Simulation summary

GW (G0W0 from PBEsol) gives marcasite-type RuAs2 in Pnnm ((100) in-plane biaxial strain of -0.75%) a calculated band gap of 0.81 eV. Experiment gives unstrained RuAs2 (Pnnm) a band gap of 0.69 eV (powder, temperature-dependent resistivity).
GFN1-xTB (tight binding) gives 3C-SiC in F-43m (-1.6% uniaxial strain along [110]) a volume of 11.2 Å³ per atom. Measurements on unstrained SiC (F-43m) find a volume of 10.35 Å³/atom (diffraction).